Simulation summary

SrBiS₂F [P4/nmm, tetragonal] | r2SCAN+rVV10 | theoretical smallest direct gap 0.993 eV; vs measured: optical gap 1.07 eV (at an unstated temperature, by optical absorption, on a powder)
ordered W₀.₆Mo₀.₄ [C2/m, monoclinic], (100) face, film 6.5 angstroms in thickness | DFT-PBE | density of states within about 0.2 eV of the Fermi level 1.009 states/eV per atom
gallium aluminum arsenide GaAl₂As₃ [P3m1, trigonal], Te substitutional on As (next to 1 Al and 3 Ga), 1 of 12 replaced | DFT (r2SCAN) | lattice constant a 4.057 Å | lattice constant c 9.875 Å | mean distance from the doped site to its 4 nearest neighbours 2.681 Å | change in volume per atom 2.768 %
cobalt nickel silicide CoNiSi₄ [P4/mmm, tetragonal], (101) face, film 12.4 angstroms in thickness | DFT-PBE | surface energy 1.30 J/m2
intermetallic FeNi [R3̄m, rhombohedral] | EAM (force field) | volume 10.6 Å³/atom; vs measured: FeNi (P4/mmm): volume 11.49 Å³/atom (diffraction)
intermetallic PtCuAl₂ [P2₁, monoclinic], (100) face, film 14.2 angstroms in thickness | MACE-MPA-0 (machine-learned potential) | surface energy 1.53 J/m2
Nb₄CN₃ [Cm, monoclinic] | DFT-PBE | density of states within about 0.4 eV of the Fermi level 0.355 states/eV per atom
lead selenide [Cmcm, orthorhombic], 2D slab, 4L | PBE0@PBE | ionization energy 5.11 eV
copper silver aluminum sulfide CuAgAl₂S₄ [I4̄, tetragonal] | DFT (LDA) | transverse speed of sound in a polycrystal 2.656 km/s | elastic Debye temperature 333.4 K
molybdenum, (110) face, film 6.7 angstroms in thickness | optB86b-vdW (remark: doubtful: it includes the strain energy of another functional's geometry) | surface energy 3.30 J/m2; vs measured: Mo (Im-3m): mean surface energy 1.96 J/m² (solid-vapor, at the melting point)
ordered GaP₀.₅As₀.₅ [P3m1, trigonal], (112̄0) face, film 5.9 angstroms in thickness | HSE06@PBE | ionization energy 5.84 eV
Mg₄TiSiO₈ [P3m1, trigonal], F substitutional on O (site 1 of 4), F doping level: 12.5% | DFT-PBEsol | net spin moment of the cell 0.987 μB | largest spin moment on one atom 0.810 μB
Ga3Al2N5 [I-4m2], Zn substituting for Al, 10% Zn | DFT (r2SCAN) | net spin moment of the cell 0.966 μB | largest spin moment on one atom 0.104 μB
thorium copper silicide ThCu₂Si₂ [I4/mmm, tetragonal], La substitutional on Th, 1 of 5 replaced | DFT (r2SCAN) | lattice constant a 4.123 Å | lattice constant c 9.775 Å | mean distance from the doped site to its 16 nearest neighbours 3.182 Å | change in volume per atom 0.554 %
thorium ruthenium germanide ThRu₂Ge₂ [I4/mmm, tetragonal], Sn substitutional on Ge, 1 of 10 replaced | DFT (r2SCAN) | lattice constant a 4.309 Å | lattice constant c 9.999 Å | mean distance from the doped site to its 5 nearest neighbours 2.607 Å | change in volume per atom 1.848 %
rutile tin dioxide, (001) face, film 8.0 angstroms in thickness | HSE06@PBE | theoretical smallest direct gap 2.228 eV; vs measured: bulk SnO2 (tetragonal, P42/mnm): band gap 3.6 eV
intermetallic TiPt₃ [Cmmm, orthorhombic], Zr substitutional on Ti, 25% Zr doping, -0.5% biaxial strain in the (110) plane | DFT-PBE | density of states within about 0.4 eV of the Fermi level 0.438 states/eV per atom
ordered Ta₀.₅Nb₀.₅Ga₃ [C2/m, monoclinic] | PET-OMAD-S (machine-learned potential) | volume 15.4 Å³/atom
zirconium titanium tin selenide ZrTiSn₃Se₁₀ [Cm, monoclinic] | r2SCAN+rVV10 | density of states within about 0.4 eV of the Fermi level 0.175 states/eV per atom
aluminum vanadium carbide AlVC₂ [R3m, rhombohedral], Pb substitutional on Al, 1 of 7 replaced | revPBE | theoretical widest gap near the Fermi level 0.814 eV | theoretical gap between filled and empty levels 0.000 eV
chalcopyrite magnesium silicon arsenide, (110) face, film 12.6 angstroms in thickness | DFT-PBEsol | mean distance to the nearest neighbour 2.397 Å | distance between the film's outermost nuclei 11.45 Å | shortest distance between two atoms 2.242 Å
ruthenium nickel silicide RuNiSi₄ [P4/mmm, tetragonal], Mn substitutional on Ru, 1 of 4 replaced | DFT-PBE | density of states within about 0.4 eV of the Fermi level 0.422 states/eV per atom | spin polarisation near the Fermi level -11.28 % | net spin moment of the cell 1.161 μB | largest spin moment on one atom 1.104 μB
CdZn₅Te₃Se₃ [Cm, monoclinic] | PET-OMAD-S (machine-learned potential) | elastic Debye temperature 226.9 K
HfMoCN [P3m1, trigonal] | DFT-PBE | density of states within about 0.2 eV of the Fermi level 0.369 states/eV per atom | mean Fermi velocity 3.499 10⁵ m/s | shear modulus (Hill average) 166.8 GPa | Young's modulus (Hill average) 417.1 GPa | elastic constant C11 495.1 GPa | elastic constant C12 184.0 GPa